With HSE06, we obtain for monoclinic LaTaO4 (space group P21/c) a calculated min. direct gap of 5.48 eV and a bandgap calculated with spin–orbit coupling (SOC) of 5.34 eV.

With r²SCAN+rVV10, we obtain for Cs₂ThSb₂ (space group #72) a heat of formation of -0.7 eV/atom.

With r2SCAN, we obtain for Er₂ZrNi₂ (space group #2) a mean atomic volume of 20 Å^3/atom.

With r²SCAN+rVV10, we obtain for NaBa₃GaAs₂Te₂ (space group #14) a mean atomic volume of 34 Å^3/atom.

With r²SCAN+U, we obtain for Al₂WO₆ (space group #60) a crystallographic density Dx of 6.49 g/cm³.

With HSE06, we obtain for Li₄Ho₃ScTe₈ (space group #156) (remark: 4f levels left out) a calculated electronic band gap of 1.8 eV.

Calculations on HfNi₄Pt (space group #216) with r2SCAN yield a heat of formation of -0.5 eV/atom.

Calculations on CsY₂CuTa₄O₁₄ (space group #14) with HSE06 yield a calculated min. direct gap of 2.64 eV, a bandgap calculated with spin–orbit coupling (SOC) of 2.60 eV, a crystallographic density Dx of 6.65 g/cm³ and an energy relative to competing phases of 54 meV atom⁻¹.

With r2SCAN, we obtain for Li₁₃Zn₁₁N₁₂ (space group #1) a K0 of 121 GPa.

Calculations on AgNiO₂ (space group #11) with r2SCAN yield a highest magnetic moment on any atom of 0.80 μB, a saturation magnetic polarisation Js of 0.00 T, a Fermi-level spin polarization magnitude of 0.00 % and an energy change from FM to the most stable non-FM ordering of -15 meV per magnetic atom. As measured, AgNiO2 (2H hexagonal, charge-ordered sqrt3 x sqrt3 cell, P6322) has an ordered moment of 1.522 μB (for Ni, 4 K, neutron powder diffraction).

Calculations on SrCa3Lu8O16 (space group Pmc21) with an estimate of Ce³⁺'s light (r²SCAN+U ΔSCF and a learned potential's force constants, scaled to measurement) yield an estimated photon energy of 5d → 4f emission from trivalent cerium of 2.44 eV.

With r2SCAN, we obtain for the ZrGaAl₂ (221) surface (space group #123) a surface energy σ of 1.2 J m-2.

With r2SCAN, we obtain for the (11-20) surface of Gd3NiAlO7 (space group P63) (remark: on (11−20), C next to Gd, H to O) an activation barrier Ea for dissociative adsorption of CH₄(g) calculated with the r2SCAN functional of 0.75 eV, a DFT-r2SCAN reaction barrier for CH₄ dissociation from the adsorbed molecular precursor of 1.07 eV, an ETS for CH₄ dissociation in r2SCAN of 0.75 eV and a CH₄ dissociated-state energy with the fragments next to each other (r2SCAN meta-GGA) of 0.54 eV.

Calculations on BaRu2Al5 (space group C2/m) with r²SCANh yield a heat of formation of -0.5 eV/atom.

With r²SCAN+rVV10, we obtain for KTlInAlTe₄ (space group #125) a heat of formation of -0.7 eV/atom.

Calculations on Ba₃IrO₆ (space group #14) with r²SCAN+rVV10, with faces that a learned potential relaxed and DFT didn't yield an E_f (5 nm NP, from slabs relaxed by MLIP, not DFT) of -2.202 eV/atom.